DFT results

## Fe2 K2 O5 Rb4 (Cm), Sr at the K position, 1 in every 4 substituted
HSE06 hybrid DFT results
remark: doubtful: the moment doesn't fit the electron count, so bands are partly filled on this k-mesh
calculated widest gap near the Fermi level: 2.376 eV
calculated gap between filled and empty levels: 0.000 eV
net spin moment of the cell: 0.750 μB
largest spin moment on one atom: 3.553 μB

## Li2SrSiO4 (I-42m)
r2SCAN meta-GGA results
calculated widest gap near the Fermi level: 5.972 eV
calculated gap between filled and empty levels: 5.972 eV

## S2 Se4 Zr3, 2D sheet
HSE06 hybrid DFT results
calculated widest gap near the Fermi level: 1.449 eV
calculated gap between filled and empty levels: 1.449 eV

## HgZn4Te5 (Cm), Al substituting for Zn (site 2 of 4), 1 in 12
DFT (PBEsol) results
calculated widest gap near the Fermi level: 0.267 eV
calculated gap between filled and empty levels: 0.000 eV

## I5 In1 Pb2 (Fmmm), neutral Pb monovacancy, supercell of 32 atoms
HSE06 hybrid DFT results
calculated widest gap near the Fermi level: 2.171 eV
calculated gap between filled and empty levels: 0.000 eV

## ordered Mg₀.₅Zn₀.₅O (Pmm2), neutral Zn monovacancy (site 1 of 3), supercell of 32 atoms
DFT (PBEsol) results
calculated widest gap near the Fermi level: 1.730 eV
calculated gap between filled and empty levels: 0.000 eV
observed: Mg0.5Zn0.5O (alloy, P63mc): band gap = 4.5 eV (film)

## Cu4 Mn1 S7 Si2 (P1)
AM05 results
calculated widest gap near the Fermi level: 0.744 eV
calculated gap between filled and empty levels: 0.744 eV

## Cd6STe5 (P3m1), Ga substituting for Cd (site 4 of 6), 1 in 18
r2SCAN+D3(BJ)-ATM results
calculated widest gap near the Fermi level: 0.727 eV
calculated gap between filled and empty levels: 0.000 eV

## NaYO₂ (sodium yttrium oxide) (C2/c), neutral Y monovacancy (site 1 of 2), supercell of 32 atoms
HSE06 hybrid DFT results
calculated widest gap near the Fermi level: 4.376 eV
calculated gap between filled and empty levels: 0.222 eV
net spin moment of the cell: 3 μB
largest spin moment on one atom: 0.690 μB

## Mo1 O4 P1 (Cmcm)
GAM results
remark: not the ground state
calculated widest gap near the Fermi level: 0.995 eV
calculated gap between filled and empty levels: 0.995 eV

## Li2CoSnS4 (Pc)
HSE06 hybrid DFT results
calculated widest gap near the Fermi level: 3.006 eV
calculated gap between filled and empty levels: 3.006 eV
largest spin moment on one atom: 2.592 μB
observed: band gap = 2.42 eV (monoclinic)

## La2Zr2O7 (Fd-3m), Ca substituting for Zr, 1 in 8
DD-r2SCANH results
calculated widest gap near the Fermi level: 4.777 eV
calculated gap between filled and empty levels: 0.000 eV
net spin moment of the cell: 2 μB
largest spin moment on one atom: 0.251 μB